DFT results

| compound | space group | case | method | remark | result | lab value |
|---|---|---|---|---|---|---|
| CrB-type YGe | Cmcm | (010) surface, 10.8 Å film | DFT (PBEsol) | - | density of states within about 0.2 eV of the Fermi level 0.532 states/eV per atom | - |
| Re₂Y | P6₃/mmc, no. 194 | (101̄0)-oriented surface, 9.4 Å slab | AM05 | doubtful: it includes the strain energy of another functional's geometry | surface energy 2.4 J/m2 | - |
| GeSe₂ | I4̄2d, no. 122 | (110)-oriented surface, 10.7 Å slab | DFT (PBE) | - | electron affinity 4.7 eV | - |
| CGeO₂Pt₂ | Pc, no. 7 | (010)-oriented surface, 10.8 Å slab | DFT (PBEsol) | - | surface energy 0.2 J/m2 | - |
| CoFeTi₂ | P4/mmm, no. 123 | Mn_{Co}, 25% Mn doping | DFT (PBE) | - | density of states within about 0.4 eV of the Fermi level 0.611 states/eV per atom; spin polarisation near the Fermi level 28.95 %; net spin moment of the cell 1.916 μB; largest spin moment on one atom 0.719 μB | - |
| NbO₈TaY₂ | C2, no. 5 | - | SevenNet-l3i5 (machine-learned potential) | - | formation energy -3.2 eV/atom | - |
| BN | P6̄m2, no. 187 | 2D sheet, 1-layer-thick film | revTPSS | - | ionization energy 5.8 eV | - |
| Br₆Cs₂Se | Fm3̄m, no. 225 | (111)-oriented surface, 18.5 Å slab | SCAN | - | electron affinity 4.3 eV | - |
| 2H beta-GaSe | - | 2D sheet, 1-layer-thick film | LDA+SOC | - | theoretical band gap 1.9 eV | GaSe (P63/mmc): band gap = 3.5 eV (film, doped, 1 layer, 77 K, scanning tunnelling spectroscopy) |
| HfNNbO₃ | P2₁, no. 4 | - | PBE0@PBE | - | theoretical band gap 4.8 eV | - |
| SrCu2Sb2 | P4/nmm | (100) surface, 9.0 Å film | DFT (PBEsol) | - | surface energy 0.7 J/m2 | - |
| magnesioferrite (Fe₂MgO₄) | - | - | PBEsol+U | not the ground state | largest spin moment on one atom 4.314 μB | ordered moment = 3.89 μB (spinel, for Fe, Fe3+ on tetrahedral A site, 14 mol% Mg on A sites, neutron diffraction) |
| Li₂N₃NaO₆ | Imm2, no. 44 | - | DFT (PBE) | - | theoretical band gap 2.2 eV | - |
| TiVP4O14 | P1 | neutral O interstitial, 40-atom cell | r2SCAN meta-GGA | - | net spin moment of the cell 2 μB; largest spin moment on one atom 0.812 μB | - |
| HfO₈Si₂Zr | C2/m, no. 12 | Va_{Si}×, calculated in a cell of 36 atoms | DFT-LDA | - | net spin moment of the cell 2.001 μB; largest spin moment on one atom 0.552 μB | - |
| CsGaS2-mC16 | C2/c | - | r2SCAN meta-GGA | - | theoretical widest gap near the Fermi level 3.768 eV; theoretical gap between filled and empty levels 3.768 eV | - |
| AgC₄Li₃Mg₂O₁₂ | P1, no. 1 | - | DFT (PBEsol) | - | mean electron effective mass 1.34 m_e | - |
| CoAgAl | P3m1 | (11-20) surface, 4.2 Å film | MACE-MPA-0 (machine-learned potential) | - | surface energy 1.2 J/m2 | - |
| Ga2SeS | - | sheet | r2SCAN meta-GGA | doubtful | ionization energy 6.2 eV | - |
| Ge₂Si₆Ta₃Ti | C2, no. 5 | - | DFT (PBE) | - | mean distance from Ti to its 10 nearest neighbours 2.724 Å; mean distance from Ta to its 10 nearest neighbours 2.745 Å | - |
| NbW2CN2 | C2 | - | DFT (PBEsol) | - | lattice constant a 6.354 Å; lattice constant b 5.019 Å; lattice constant c 4.063 Å; density 13.43 g/cm³; mean distance to the nearest neighbour 2.183 Å; β of the conventional cell 107.3 ° | - |
| Ge₂O₈SiTi | Pmmn, no. 59 | - | MACE-MPA-0 (machine-learned potential) | - | volume 9 Å³/atom | - |
| vacancy-ordered double perovskite Cl₆PdRb₂ | - | (111)-oriented surface, 22.7 Å slab | SCAN | - | ionization energy 7.0 eV | - |
| MoSSe | Cm, no. 8 | 2D sheet, 2-layer-thick film | PBE+D3(BJ) | - | cleavage energy 0.6 J/m2 | - |
| MoSeTe₃W | P3m1, no. 156 | - | rev-vdW-DF2 | - | theoretical band gap 0.6 eV | - |
| AlInN₂ | I4̄2d, no. 122 | Al_{In}×, 32-atom cell, chemical potentials of the pure elements | PBEsol+D3(BJ) | doubtful: it includes the strain energy of another functional's geometry | formation energy -2.6 eV | - |
| HfZrTiGeO8 | I-4 | - | DFT (PBEsol) | - | hole mass (harmonic mean over directions) 2.119 m_e | - |
| RbTaO3 | P4mm | - | DFT (PBE) | - | lattice constant a 3.851 Å; lattice constant c 5.757 Å; density 6.115 g/cm³; mean distance to the nearest neighbour 2.110 Å; mean distance from Ta to its 5 nearest neighbours 1.954 Å | - |
| InAlSb2 | R3m | neutral Al-on-In antisite, 28-atom cell | PBE0@PBE | - | theoretical widest gap near the Fermi level 1.967 eV; theoretical gap between filled and empty levels 1.967 eV | - |
| antifluorite Li2S | Fm-3m | - | HSE03 | - | theoretical band gap 4.1 eV | - |
| C₂TaV | P4/mmm, no. 123 | (110)-oriented surface, 4.4 Å slab | r2SCAN meta-GGA | - | theoretical band gap 0.0 eV | - |
| Mo₂Si₆W | C222, no. 21 | - | DFT (PBE) | - | lattice constant a 4.617 Å; lattice constant b 7.990 Å; lattice constant c 6.620 Å | - |